| formula | space group | case | measured | functional | remark | result |
|---|---|---|---|---|---|---|
| ordered ZnIn1.5Al0.5O4 | No. 166 | - | - | r2SCAN | - | electron effective mass 0.25 m_e |
| SrScS2 | No. 74 | C2/m order | - | PBEsol | - | compression modulus 76 GPa |
| BeCd3TeS3 | No. 38 | - | - | PBEsol+D3(BJ) | - | direction-averaged hole mass mh (harmonic mean) 0.272 m_e; median photon energy of the optical transitions 5.038 eV |
| Bi3InS6 | No. 36 | - | - | HSEsol | - | calculated energy gap 2.10 eV |
| Hf2ZrTi3Ge2Si | Amm2 | on the lattice of ZrNb2Ti3Ge2Si | - | PBEsol | - | spectral reflectance at 589 nm 50.42 %; RI at 589 nm 2.623; extinction coefficient at 589 nm 2.835; RI at 193 nm 2.197; extinction coefficient at 193 nm 2.034 |
| YTaN2O | No. 99 | - | - | r2SCAN | - | electron effective mass 0.27 m_e |
| KCa2BiO5 | No. 71 | - | - | mBJ | - | electron effective mass 0.92 m_e |
| NbMo2O6 | No. 136 | +1.5% biaxial strain in the (100) plane | - | r2SCAN | - | V/N 11.5 Å^3/atom |
| Ba4CuAgAu2O8 | I4/mmm | - | - | r2SCAN | - | heat of formation -1.71 eV/atom |
| CsK2InBr4 | No. 139 | at 2 GPa | - | PBEsol | - | calculated direct band gap 2.174 eV |
| CaGe4O9 | No. 5 | -1% biaxial strain in the (010) plane | - | r2SCAN | doubtful | direction-averaged hole mass mh (harmonic mean) 4.048 m_e |
| In6NSb2PAs2 | No. 8 | +2.4% biaxial strain in the (001) plane | - | r2SCAN | - | V/N 28.0 Å^3/atom |
| TlSe-type In0.5Ga0.5Se | - | +0.8% uniaxial strain along [110] | - | AM05 | - | calculated energy gap 0.00 eV |
| MnPt2Co | I4/mmm | - | - | SevenNet-l3i5 (machine-learned potential) | not the ground state | compression modulus 154 GPa |
| ordered HgSe0.125Te0.875 | No. 42 | - | - | r2SCAN | doubtful | V/N 34.8 Å^3/atom |
| Ge2PbCl7F | No. 8 | - | - | r2SCAN+rVV10 | - | calculated energy gap 2.42 eV |
| Y2TiNiSi2 | No. 115 | - | - | PBEsol | - | V/N 18.4 Å^3/atom |
| La2Y2In2O | No. 139 | - | - | r2SCAN | doubtful: the average over energy may be far from the value at the Fermi level itself, and can even change the other way | density of states N(E) averaged over approximately EF ± 0.2 eV 0.520 states/eV per atom |
| Pd3NiCu2 | No. 123 | - | - | r2SCAN | - | V/N 13.2 Å^3/atom |
| YNbO4 | No. 141 | - | - | MGGAC | - | direction-averaged hole mass mh (harmonic mean) 1.561 m_e |
| Al2SSeTe | No. 1 | P1 order with 62% unlike pairs | - | TASK | - | threshold energy for strong absorption (10 per micrometer) 4.492 eV; spectral reflectance at 589 nm 15.23 %; RI at 589 nm 2.280; extinction coefficient at 589 nm 0.000; RI at 193 nm 2.590; extinction coefficient at 193 nm 1.637 |
| In3AlNAs3 | No. 156 | - | - | PBEsol | - | V/N 23.4 Å^3/atom |
| Y2Cr3Al | No. 166 | - | - | optPBE-vdW | - | V/N 17.5 Å^3/atom |
| Al3B4N6As | No. 160 | +0.8% biaxial strain in the (0001) plane | - | r2SCAN | - | cell parameter a 2.952 Å; cell parameter along the c axis 50.62 Å; ρ_calc 3.692 g/cm³; mean nearest-neighbour (NN) spacing 1.662 Å; shortest center-to-vertex distance in the As coordination polyhedron 1.944 Å; strain perpendicular to the (0001) plane -0.227 % |
| Sn3Ge3Se5Te | No. 99 | +1.6% biaxial strain in the (001) plane | - | r2SCANh | - | calculated energy gap 0.72 eV |
| Cd5HgS3Te3 | No. 8 | +1.6% biaxial strain in the (001) plane, other dimensions held | - | r2SCAN | - | calculated direct band gap 0.637 eV |
| MoPt2 | Immm | at 12 GPa | MoPt2 (Immm) at ambient pressure: volume 15.06 Å³/atom (diffraction) | PBEsol | - | V/N 14.3 Å^3/atom |
| Co3Ni4 | No. 146 | +3% shear strain between [1-100] and [0001] | - | PBEsol | - | mean nearest-neighbour (NN) spacing 2.409 Å; shortest center-to-vertex distance in the Ni coordination polyhedron 2.404 Å; longest Ni bond length in the first coordination shell 2.485 Å |
| Ir2Pb | No. 62 | - | - | r2SCAN+SOC | - | V/N 17.4 Å^3/atom |
| monoclinic AlNbO4 | No. 12 | +3% shear strain between [100] and [010] | - | PBEsol | doubtful | direction-averaged hole mass mh (harmonic mean) 2.840 m_e |
| Bi2S2Se | No. 166 | - | - | r2SCAN+D3(BJ) | - | direction-averaged hole mass mh (harmonic mean) 0.696 m_e; Voigt–Reuss–Hill shear modulus 21.05 GPa; VRH Young's modulus 52.62 GPa; elastic constant C11 90.68 GPa; elastic constant C12 27.92 GPa |
| ZrTa2Fe3 | P4/mmm | -1.2% biaxial strain in the (001) plane | - | AM05 | - | net magnetization 0.27 Bohr magnetons per atom |